Calculated properties

Task: estimate the WC result for CN5Ti6 (P2/m) ((001)-plane biaxial strain: +2.4%).
Answer: calculated energy band gap 0.00 eV

Q: What does MACE-MPA-0 (machine-learned potential) give for CdMg3Sn2O8 (Imm2)?
A: The wavenumber of the lowest-lying optical phonon at the Brillouin zone centre (negative if imaginary) is 110.1 cm^-1.

Q: What does optB88-vdW give for Cd3Y (Fm-3m) (at 3 GPa)?
A: The N(E) within ~0.2 eV of EF is 0.328 states/eV per atom and the mean Fermi velocity ⟨vF⟩ is 8.243 10⁵ m/s.

Q: What does PET-MAD-S 1.6 (machine-learned potential) give for RbSn2P3O12 (R-3) (+1.6% uniaxial strain along [0001])?
A: The cell volume per atom is 13.5 Å³ per atom.
When unstrained RbSn2P3O12 (R-3) is measured, the volume is 13.39 Å³/atom (293 K, diffraction).

Q: What does DFT (PBEsol) give for strontium zirconate (SrZrO3) (Pnma) ((001)-plane biaxial strain: +2.25%)?
A: The first-shell O bond distance (max.) is 2.128 Å and the strain perpendicular to the (001) plane is -1.841 %.

Q: What does r2SCAN meta-GGA give for SiYb (Cmcm)?
A: The cell volume per atom is 22.9 Å³ per atom.

Q: What does HSE03 give for wurtzite beryllium telluride (P6_3mc)?
A: The calculated Eg (direct) is 3.282 eV.
When BeTe (F-43m) is measured, the smallest direct gap is 4.2 eV.

Q: What does DFT (PBE) give for VNb2TaO8 (P2/m) (-1% uniaxial strain along [100])?
A: The axial stress under uniaxial loading (tensile positive) is -1.128 GPa.

Task: estimate the EAM (force field) result for hcp Ru (P63/mmc) (+1.5% biaxial strain in the (10-10) plane).
Answer: cell volume per atom 14.1 Å³ per atom
Measurements on unstrained Ru (P63/mmc) find a volume of 13.55 Å³/atom (diffraction).

Q: What does SevenNet-0 (machine-learned potential) give for AlInO6Sc2 (R3) (remark: without LO-TO splitting)?
A: The highest Γ-point phonon frequency is 633 cm^-1.

Q: What does DFT (PBE) give for Cd2Se3Sn (I4/mmm)?
A: The ΔEf is -0.46 eV/atom.

Task: estimate the Tersoff (force field) result for SiGe3 (P-6m2) (+1% uniaxial strain along [1-100]).
Answer: total energy per atom referenced to zero strain 0.987 meV/atom and axial stress under uniaxial loading (tensile positive) 1.440 GPa

Q: What does SevenNet-l3i5 (machine-learned potential) give for FeNiO2 (C2/m) (remark: doubtful: it relaxed to a cell whose proportions differ from the given one's by over 8%)?
A: The cell volume per atom is 10.2 Å³ per atom.

Task: estimate the DFT (PBEsol) result for MgO6SrTi2 (I-42m) (remark: without LO-TO splitting).
Answer: highest Γ-point phonon frequency 812 cm^-1

Task: estimate the DFT (PBEsol) result for copper aluminum disulfide (CuAlS2) (P6_3/mmc) (fixed CuGaS2 cell) (remark: without LO-TO splitting).
Answer: highest Γ-point phonon frequency 478 cm^-1
As measured, unstrained CuAlS2 (I-42d) has a highest zone-centre phonon of 446 cm⁻¹ (single crystal, 300 K, Raman scattering).

Task: estimate the r2SCAN meta-GGA result for Ge2PbC3 (P3m1) (-2.25% uniaxial strain along [0001]).
Answer: a-axis lattice constant 3.407 Å, lattice parameter c 8.473 Å, ρ_calc 7.574 g/cm3, average nearest-neighbor distance 1.905 Å, minimum first-shell distance around Ge 2.056 Å and first-shell Ge bond distance (max.) 2.081 Å